Simulation summary

| compound | space group | system | theory | C<sub>33</sub> [GPa] | C<sub>44</sub> [GPa] | C<sub>66</sub> [GPa] | expt. |
|---|---|---|---|---|---|---|---|
| hexagonal CCr<sub>2</sub>Ga | P6<sub>3</sub>/mmc, #194 | - | r2SCANh | 260 | 97.0 | 94.4 | - |
| C15 Fe<sub>2</sub>Zr | Fd-3m, #227 | - | r2SCAN+rVV10 | 237 | 97.5 | 97.5 | - |
| jadarite NaLiHSiB₃O₈ | - | - | BEEF-vdW | 129 | 30.8 | 28.2 | - |
| tetragonal F<sub>2</sub>Mg | - | - | HSE06 hybrid DFT | 205 | 55.4 | 95.3 | C33 = 201 GPa (single crystal), C44 = 55.2 GPa (single crystal, 298 K, ultrasonic pulse), C66 = 97.8 GPa (single crystal, 298 K, ultrasonic pulse) |
| pyrite FeS<sub>2</sub> | Pa-3, #205 | - | vdW-DF2 | 285 | 84.4 | 84.4 | C44 = 106.8 GPa (pyrite, single crystal, 301 K) |
| Ge | - | - | optB86b-vdW | 108 | 57.8 | 57.8 | C44 = 67 GPa (cubic, single crystal, 298 K, adiabatic) |
| orthorhombic AsCr | Pnma, #62 | - | vdW-DF-cx | 172 | 56.0 | 128 | - |
| gamma'-CMo | P6<sub>3</sub>/mmc, #194 | - | r2SCAN+D4 | 501 | 157 | 191 | - |
| Y-123 (Ba<sub>2</sub>Cu<sub>3</sub>O<sub>7</sub>Y) | - | - | r2SCANh | 162 | 59.2 | 100 | - |
| rock-salt SmTe | Fm-3m | 4f electrons in the valence | r2SCAN0 | 89.4 | 17.0 | 17.0 | - |
| ZrGeO4 | I41/a | - | rev-vdW-DF2 | 307 | 74.2 | 96.0 | - |
| C<sub>2</sub>GeTi<sub>3</sub> MAX phase | - | - | vdW-DF-cx | 346 | 144 | 138 | - |
| cubic F<sub>2</sub>Sr | - | - | vdW-DF-cx | 122 | 31.7 | 31.7 | C44 = 31.9 GPa (single crystal, 298 K, adiabatic) |
| EuTiO3 | Pm-3m | - | LAK | 350 | 108 | 108 | C44 = 116.3 GPa (cubic perovskite, single crystal, 288 K, resonant ultrasound spectroscopy) |
| half-Heusler BiErPd | - | - | r2SCAN0 | 152 | 52.6 | 52.6 | - |
| dhcp La | - | - | r2SCAN+D3 | 49.1 | 12.1 | 12.4 | - |